Calculated properties

DFT (r2SCAN) gives YZn11 (I41/amd) a volume of 15.2 Å³/atom.

r²SCAN+rVV10 predicts that Tl2PaSb2S6 (C2/m) has a volume of 28.1 Å³/atom.

DFT (r2SCAN) predicts that NaPbN (P-1) has a volume of 22.3 Å³/atom.

Experiment gives PBr5 (Pbcm) a volume of 32.83 Å³/atom (diffraction). r²SCAN+rVV10 gives PBr5 (Pbcm) a volume of 32.6 Å³/atom.

r²SCAN+rVV10 predicts that CaSb2 (Cmcm) has a volume of 28.1 Å³/atom.

DFT (r2SCAN) predicts that Nb3SnB2 (P63/mmc) has a volume of 15.0 Å³/atom.

r²SCAN+rVV10 gives CsPuGeS4 (P-1) a volume of 27.8 Å³/atom.

DFT (r2SCAN) predicts that Y6IrS5 (C2/m) has a volume of 22.0 Å³/atom.

DFT (r2SCAN) predicts that TaNiIr2 (P4/mmm) has a volume of 14.1 Å³/atom.

DFT (r2SCAN) gives HfIr2Al3 (Pmc21) a volume of 15.7 Å³/atom.

DFT (r2SCAN) gives TiPdAuZn (F-43m) a volume of 15.4 Å³/atom.

DFT (r2SCAN) gives MgRu5Si4 (P4/mmm) a volume of 12.8 Å³/atom.

DFT (r2SCAN) predicts that UNp2TaN4 (P2/m) has a volume of 13.5 Å³/atom.

DFT (r2SCAN) gives Sc3PTe (P21/m) a volume of 21.8 Å³/atom.

DFT (r2SCAN) gives MnIr6Al5 (Cmmm) a volume of 13.5 Å³/atom.

r²SCAN+rVV10 predicts that C17H12FNO3 (P21) has a volume of 9.4 Å³/atom.

DFT (r2SCAN) gives YMn2Pd9 (P4/mmm) a volume of 15.6 Å³/atom.

DFT (r2SCAN) gives Ni8SiB2 (C2/m) a volume of 9.7 Å³/atom.

When K2Ce(PO4)2 (I41/amd) is measured, the volume is 15.86 Å³/atom (diffraction). DFT (r2SCAN) predicts that K2Ce(PO4)2 (I41/amd) has a volume of 16.0 Å³/atom.

DFT (r2SCAN) predicts that Ce3Cu4Ge4 (Immm) has a volume of 18.9 Å³/atom.

r²SCAN+rVV10 predicts that CsLaCdS3 (Cmcm) has a volume of 30.5 Å³/atom.

DFT (r2SCAN) predicts that WBe12 (I4/mmm) has a volume of 8.3 Å³/atom.

DFT (r2SCAN) predicts that SrCa6Rh (C2/c) has a volume of 40.2 Å³/atom.

r²SCAN+U predicts that CsCo2PuCl8 (R32) has a volume of 29.7 Å³/atom.

r²SCAN+rVV10 predicts that Sr2NiIrGe2 (Ibam) has a volume of 24.2 Å³/atom.

DFT (r2SCAN) gives Y3NiZn3 (Imm2) a volume of 21.4 Å³/atom.

r²SCAN+rVV10 gives K2ZnTiSe4 (I-4) a volume of 29.1 Å³/atom.

DFT (r2SCAN) gives Ca3CrN4 (Pnma) a volume of 13.5 Å³/atom.

r²SCAN+rVV10 predicts that Ba6TlSb2I3 (C2/m) has a volume of 45.2 Å³/atom.

DFT (r2SCAN) predicts that Ca3Cd3PdO8 (R-3m) has a volume of 13.7 Å³/atom.

DFT (r2SCAN) predicts that Fe6NiPt (Cmmm) has a volume of 12.3 Å³/atom.

r²SCAN+rVV10 predicts that ReP2H8Br6 (Fm-3m) has a volume of 18.7 Å³/atom.